compound & space group & case & method & remark & result & experiment \\
\hline
ZrMg$_2$ & Fd$\bar{3}$m & - & PBE & - & N(E) within ~0.2 eV of E$_F$ 1.708 states/eV per atom & - \\
Li2PbNAs & P4/mmm & +0.5% biaxial strain in the (001) plane & PBE & - & lowest ω$_{opt}$(Γ) (< 0 if imaginary) -26.75 1/cm & - \\
alpha-Ge & - & - & PBE0 & - & computed minimum direct band gap 0.751 eV & - \\
orthorhombic ordered Ba$_{0.5}$Sr$_{0.5}$HfO$_3$ & Pmm2 & uniaxial strain ∥ [001]: +3.6%, transverse dimensions constant & PBE & doubtful & total energy per atom referenced to zero strain 13.74 meV/atom & - \\
GeSSe & - & 2D sheet, strained -1.6% along both in-plane axes & r²SCAN & - & total energy per atom referenced to zero strain 7.245 meV/atom; mean in-plane stress (σ$_{xx}$ + σ$_{yy}$)/2 (negative in compression) -2.039 N/m & - \\
Ge3Si13 & Cm & +1.6% biaxial strain in the (001) plane & GLLB-SC & - & electron effective mass 0.28 m₀ & - \\
BaSnO$_2$ & P4mm & - & PBE & - & electron effective mass 0.45 m₀ & - \\
CuGaS2 & R-3m & -3% biaxial strain in the (0001) plane & LDA & - & average volume per atom 14.5 A^3/atom & unstrained CuGaS2 (I-42d): volume 18.75 Å³/atom (diffraction) \\
W$_4$AlC$_3$ & P6$_3$/mmc & - & PBE & - & N(E) within ~0.4 eV of E$_F$ 0.559 states/eV per atom & - \\
Pd$_3$Ru$_3$GeSi$_2$ & P$\bar{6}$ & - & PBE & - & average volume per atom 14.5 A^3/atom & - \\
MgZnO$_2$ & C2/m & - & rigid-ion Morse (force field) & - & average volume per atom 9.3 A^3/atom & - \\
MgCdZnTe3 & P3m1 & - & r²SCAN & without LO-TO splitting & highest-frequency Γ mode without LO–TO splitting 268 1/cm & - \\